r2SCAN, for the best-conducting or the mean polarisation gives LiPo4Te3 in Immm an energy of the lowest plasmon for the best-conducting or the mean polarisation of 4.53 eV. r²SCAN predicts that NiZn2 in Immm has a net moment of 0.0 μB/atom. G0W0@r2SCAN, with spin-orbit coupling where it matters, averaged at 300 K, over all directions predicts that NbRbSe2 in P63/mmc has a mean electron mass by G0W0 of 0.79 mₑ. HSEsol predicts that O3W in Aea2 has a volume of 14 Å³/atom. Experimentally, O3W (P21/c) has a volume of 13.24 Å³/atom (diffraction). Boltzmann transport with scattering in proportion to the density of states (r2SCAN's bands fitted to HSE06's, with spin-orbit coupling) gives CdO2Sr in Pmmn a Seebeck coefficient with 10²¹ holes per cm³ at 600 K, with scattering in proportion to the density of states of 217 μV/K. HSE06 gives CdInPS in R3m a least vertical distance from the electrons' band to the next, near its edge, in HSE06, up to 5 eV of 1.20 eV. HSE06 gives CuGe2O5 in Pmc21 a calculated least direct gap of 4.19 eV, a density of 4.21 g/cm³ and an energy above competing phases of 33 meV/atom. r2SCAN+U predicts that Li16Hf8WMo7O48 in R3 has a density of 6.19 g/cm³ and an energy above competing phases of 82 meV/atom. HSE06 gives FOV in I4/m (temperature: 300) a share of the heat-carrying phonons' scattering that is by four-phonon collisions at 300 K by the Boltzmann equation in HSE06 of 4.0 % and a free path beyond which half of the heat is carried at 300 K by the Boltzmann equation in HSE06 of 28.1 nm. r²SCAN gives BaW6Br3Cl11 in R3 an energy of formation of -1.1 eV/atom. r2SCANh predicts that LiTaSF4 in P4/nmm has a volume of 17 Å³/atom. r²SCAN gives the (101) BiLaO8V2 surface in I-4 a surface energy of 0.7 J/m2. r²SCAN gives GeK3 in P1 (wavelength: 555, thickness: 200) a least plasma energy over polarisations of 1.41 eV, a ratio of the second-greatest to the greatest of the three principal plasma energies of 0.69, a width of the clear window above the lowest plasmon of 0.00 eV, a reflectance at 555 nm of 19 %, a plasmonic quality −ε1/ε2 at 555 nm of 0.00 and a lightness L* of 50. r2SCAN+rVV10 gives the (100) surface of Sc2Zr8Ir9AuSb10 in Cm (remark: may be polar) a surface energy of 1.9 J/m2. r²SCAN predicts that ScRhSe in F-43m has a net moment of 0.0 μB/atom. r2SCAN+rVV10 gives Ag2GeTe4Zn in I-4 a lattice thermal conductivity along a at 300 K by the Boltzmann equation in r2SCAN of 1.25 W/(m K), a lattice thermal conductivity along b at 300 K by the Boltzmann equation in r2SCAN of 1.25 W/(m K), a lattice thermal conductivity along c at 300 K by the Boltzmann equation in r2SCAN of 1.18 W/(m K), a free path beyond which half of the heat is carried at 300 K by the Boltzmann equation in r2SCAN of 44.1 nm, a mean lattice thermal conductivity with one isotope of each element at 300 K by the Boltzmann equation in r2SCAN of 1.24 W/(m K) and a share of the heat-carrying phonons' scattering that is by four-phonon collisions at 300 K by the Boltzmann equation in r2SCAN of 27.5 %. HSE06 gives Tl4Ge8S3 in P-3m1 a calculated band gap of 0.7 eV. r²SCAN predicts that B2O6RhY in R-3 has a mean linear thermal expansion at 300 K in the full quasi-harmonic approximation by r2SCAN of 3.4 10⁻⁶/K, a lowest thermal expansion in any direction at 300 K by r2SCAN of 0.8 10⁻⁶/K and a highest thermal expansion in any direction at 300 K by r2SCAN of 8.4 10⁻⁶/K. BSE on r2SCAN gives F4HP in Cmcm a linear dichroism of the P K edge of 1.58 Mb and a depth of the P K edge's first peak under the conduction band by the Bethe-Salpeter equation of 6.7 eV. r²SCAN predicts that Mg3Sb2 in I41/acd (temperature: 300) has a lattice thermal conductivity in its best direction at 300 K by the Boltzmann equation in r2SCAN of 2.90 W/(m K), a mean lattice thermal conductivity with one isotope of each element at 300 K by the Boltzmann equation in r2SCAN of 2.77 W/(m K), a share of the heat-carrying phonons' scattering that is by four-phonon collisions at 300 K by the Boltzmann equation in r2SCAN of 7.5 %, a free path beyond which half of the heat is carried at 300 K by the Boltzmann equation in r2SCAN of 209.9 nm, a lattice thermal conductivity along a at 300 K by the Boltzmann equation in r2SCAN of 2.90 W/(m K) and a lattice thermal conductivity along b at 300 K by the Boltzmann equation in r2SCAN of 2.90 W/(m K). Experiment gives Mg3Sb2 (P-3m1) a thermal conductivity of 1.55 W/(m K) (single crystal, in the basal plane, steady state below 300 K). r²SCAN gives MgRhGa in P-3m1 a bulk modulus of 109 GPa. r2SCAN+rVV10, from the Fermi surface predicts that BiSTe2 in Cmcm has a mean plasma frequency of 5.99 eV. r²SCAN predicts that W2ReTc in P42/mmc has a density of 17.64 g/cm³, a cohesive energy of 7.35 eV/atom and a states at Fermi level of 0.923 per eV per atom. r2SCAN+rVV10 gives the (13-41) F3N surface in R3m a surface energy of 0.1 J/m2.